Y3Sn4 in Cmcm
functional: BLYP
density of electronic states g(E) within roughly 0.4 eV on either side of the Fermi level: 0.416 states/eV per atom

(001)-oriented Co₅Ni₂ surface in C2/m, #12, 16.2 Å film
functional: PBEsol
density of electronic states g(E) within roughly 0.2 eV on either side of the Fermi level: 1.061 states/eV per atom
spin polarisation near the Fermi level: -68.44 %
maximum site-projected spin moment: 1.985 μ_B

Ge₃Si₄Sn₃ in Cm, #8, substitutional aluminum on the germanium site (next to 1 Ge, 1 Si and 2 Sn), 1 in 9
functional: LDA
remark: doubtful: it includes the strain energy of another functional's geometry
substitution energy E_sub: 0.40 eV

Ba₃NaO₆Sb in R3̄c, #167, neutral antimony monovacancy, 44-atom cell
functional: DD-PBE0
calculated maximum gap around the Fermi energy: 2.181 eV
calculated ε(lowest unoccupied) − ε(highest occupied): 2.105 eV
M_tot per cell: 5 μ_B
maximum site-projected spin moment: 0.794 μ_B

Ba₃NiO₄ in R3̄c, #167
functional: PBEsol+DMFT
max. long-lived d moment (PM state): 1.876 μ_B
largest instantaneous d-shell magnetic moment: 1.922 μ_B

cubic BiK₃, neutral interstitial copper, 32-atom cell, K-rich
functional: PBEsol
remark: doubtful
formation energy: 1.67 eV

ScInO3 in R3, Sn substituting for In (site 1 of 2), 1 in 8
functional: r2SCAN+rVV10
remark: doubtful: it includes the strain energy of another functional's geometry
substitution energy E_sub: 1.60 eV

Ca₄Sr₃, slab model of the (101) surface, about 9 Å thick ({710} on the underlying cubic axes), with Y for the outermost Ca
functional: HSE06
remark: doubtful: this k-mesh is coarse for a metal
WF: 2.75 eV

Al₆CuNi₂Pt₃ in P2/m, #10, substitutional iron on the nickel site, 1 in 4
functional: HSE06
remark: doubtful
M_tot per cell: 2.14 μ_B

Ti3Rh4Au in R-3m, (10-10) surface, 3.8 Å film
functional: HSE06
remark: doubtful: it includes the strain energy of another functional's geometry
surface energy: 2.10 J m⁻²

Al₄In₂P₅Sb in P3m1, #156, neutral interstitial indium, 36-atom cell, from the pure elements
functional: r²SCAN
formation energy: 3.81 eV

Pt2SeS3 in P-3m1
functional: LDA
remark: doubtful: it includes the strain energy of another functional's geometry
E_mix (ref. PtS₂ and PtSe₂, both P3̄m1): 3.083 meV per atom

NiPtSi₂Ti₂ in R3m, #160, neutral titanium monovacancy (10-fold site), 24-atom cell, from the pure elements
functional: GAM
formation energy: 3.08 eV

(112̄0)-oriented CdHgMg₂Te₄ surface in P3m1, #156, 9.2 Å film
functional: r²SCAN
surface energy: 0.26 J m⁻²

(001)-oriented Mo₆NbTa₂W₃ surface in Immm, #71, 20.1 Å film
functional: HSEsol
density of electronic states g(E) within roughly 0.2 eV on either side of the Fermi level: 0.446 states/eV per atom

Ta3Nb2W5 in P2/m, (110) surface, 4.7 Å film
functional: HSE06
density of electronic states g(E) within roughly 0.2 eV on either side of the Fermi level: 0.622 states/eV per atom

(110)-oriented In₃Zr₅ surface in Fmmm, #69, 12.7 Å film
functional: PBEsol
density of electronic states g(E) within roughly 0.2 eV on either side of the Fermi level: 1.164 states/eV per atom

La2Pt2Pd4B in I4/mmm
functional: HISS
density of electronic states g(E) within roughly 0.4 eV on either side of the Fermi level: 0.268 states/eV per atom

K₃O₄Pt₂ in Cmcm, #63, neutral potassium monovacancy (6-fold site), 36-atom cell, from the pure elements
functional: HSE06
remark: doubtful: it includes the strain energy of another functional's geometry
formation energy: 2.66 eV

As₄HfNi₂Pd₂TiZr in Pm, #6, neutral hafnium monovacancy, 44-atom cell, from the pure elements
functional: mBEEF
remark: doubtful: it includes the strain energy of another functional's geometry
formation energy: 3.25 eV

AlNaSe₂ in I4̄2d, #122
functional: MACE-MPA-0+D3(BJ) (machine-learned potential)
atomic volume: 24.8 Å3/atom
measured: AlNaSe2 (C2/c): volume 24.88 Å³/atom (diffraction)

Al₂Mg₂S₂Se₃, two-dimensional structure
functional: GAM
EA: 3.08 eV

S₃SeSn₂ in C2, #5, substitutional antimony on the sulfur site (site 2 of 2), 1 in 18
functional: mBJ
M_tot per cell: 1 μ_B
maximum site-projected spin moment: 0.364 μ_B

FeGe₂Y in R3̄m, #166
functional: r²SCAN
remark: not the ground state; doubtful
atomic volume: 18.3 Å3/atom